Computed values

When monoclinic MnWSiS6 (space group #11) is calculated with r²SCAN+rVV10, the net spin moment is 0.00 μB/atom.

We ran r²SCAN+U on tetragonal FeRuO4 (space group #109) and found that its net spin moment is 0.00 μB/atom.

We ran r²SCAN+rVV10 on rhombohedral NbMoMn3P5 (space group #160) (remark: the magnetic order is undecided) and found that its net spin moment is 0.00 μB/atom.

When tetragonal Mg2ZrCr (space group #129) is calculated with r2SCAN, the net spin moment is 0.00 μB/atom.

We ran r2SCAN on monoclinic AlIrO3 (space group #12) and found that its net spin moment is 0.00 μB/atom.

We ran r2SCAN on cubic Ag2ZrGa (space group #225) and found that its net spin moment is 0.00 μB/atom.

We ran r²SCAN+rVV10 on SrSbAs2 (space group C2/m) and found that its net spin moment is 0.00 μB/atom.

We ran r²SCAN+rVV10 on trigonal HgAs2 (space group #164) and found that its net spin moment is 0.00 μB/atom.

We ran HSEsol on BaCdAs2 (space group Imm2) and found that its net spin moment is 0.00 μB/atom.

When Pt2Au2IrO5 (space group Pm) is calculated with r2SCAN (remark: the magnetic order is undecided), the net spin moment is 0.01 μB/atom.

We ran r2SCAN on rhombohedral GeIrO4 (space group #166) (remark: the magnetic order is undecided) and found that its net spin moment is 0.06 μB/atom.

When tetragonal Tl5PbSi3 (space group #139) is calculated with r2SCAN, the net spin moment is 0.00 μB/atom.

Experimentally, Co0.5Zn0.5Fe2O4 (alloy, Fd-3m) has a saturation moment per atom of 0.8286 μB (nanostructure, 4 K, VSM to 10 T). We ran r²SCAN+U on ZnCoFe4O8 (space group F-43m) and found that its net spin moment is 1.21 μB/atom.

We ran r2SCAN on triclinic Cu2IrO4 (space group #2) and found that its net spin moment is 0.00 μB/atom.

When monoclinic Ba8V7O22 (space group #12) is calculated with r²SCAN+U (remark: the magnetic order is undecided), the net spin moment is 0.19 μB/atom.

When CuO (space group Cc) is calculated with r²SCAN+U, the net spin moment is 0.00 μB/atom.

When orthorhombic TaVGe2 (space group #65) is calculated with r2SCAN (remark: the magnetic order is undecided), the net spin moment is 0.00 μB/atom.

We ran r²SCAN+U+rVV10 on high-temperature clinopyroxene LiCrSi2O6 and found that its net spin moment is 0.00 μB/atom.

When trigonal LaGa3O3 (space group #164) is calculated with r2SCAN, the net spin moment is 0.00 μB/atom.

We ran r²SCAN+rVV10 on rocksalt ScP (space group #225) and found that its net spin moment is 0.00 μB/atom.

We ran r2SCAN on monoclinic Zn2Au2O3 (space group #12) and found that its net spin moment is 0.00 μB/atom.

We ran r2SCAN on Al2WN4 (space group R-3) and found that its net spin moment is 0.00 μB/atom.

We ran r2SCAN on BaRuF5 (space group P21/c) (remark: the magnetic order is undecided) and found that its net spin moment is 0.14 μB/atom.

We ran r²SCAN+U on triclinic Cu3NiO5 (space group #2) (remark: the magnetic order is undecided) and found that its net spin moment is 0.00 μB/atom.